First-principles data

## Ba2ScAuS6 (Fm-3m)
MS-PBEl results
remark: doubtful: it includes the strain energy of another functional's geometry
E_form: -1.10 eV atom⁻¹

## Co₂IrAl₄ (#166)
PBEsol results
E_form: -0.59 eV atom⁻¹

## V₂CoIn (#71)
PBEsol results
E_form: 0.05 eV atom⁻¹

## SrLa₂SnO₆ (#148)
r²SCAN results
E_form: -3.06 eV atom⁻¹

## WPd3Rh5 (Imm2)
HSE06 results
E_form: -0.12 eV atom⁻¹

## BeCu2SnS4 (I-42m)
SevenNet-0 (machine-learned potential) results
E_form: -0.53 eV atom⁻¹

## ordered Ga₀.₃₇₅Al₀.₆₂₅N (#6), Pm site ordering, fraction of unlike pairs = 58%
r²SCAN results
E_form: -1.31 eV atom⁻¹

## ZrAuSn (#62)
WC results
remark: doubtful: it includes the strain energy of another functional's geometry
E_form: -0.53 eV atom⁻¹

## ZrTa₅C₄ (#156)
r²SCAN results
E_form: -0.50 eV atom⁻¹

## SrPbHf₂O₆ (#51), Pmma site ordering, fraction of unlike pairs = 33%
TPSS results
remark: doubtful: it includes the strain energy of another functional's geometry
E_form: -3.04 eV atom⁻¹

## Ag₂InAsS₄ (#82)
HSE06 results
E_form: -0.21 eV atom⁻¹

## YNb2Ru3 (P4/mmm)
MS-B86bl results
remark: doubtful: it includes the strain energy of another functional's geometry
E_form: -0.31 eV atom⁻¹

## NbMoTe₄ (#38)
r2SCAN+rVV10 results
E_form: -0.40 eV atom⁻¹

## ZrAuF₆ (#225)
LAK results
remark: doubtful: it includes the strain energy of another functional's geometry
E_form: -2.85 eV atom⁻¹

## Ti6IrBi (Pm-3)
PBEsol results
E_form: -0.37 eV atom⁻¹

## Y5Ge3 (P63/mcm)
LAK results
remark: doubtful: it includes the strain energy of another functional's geometry
E_form: -0.84 eV atom⁻¹
experimental value: formation enthalpy -719 kJ/mol, or -0.931 eV per atom (give or take 0.052, at 298 K)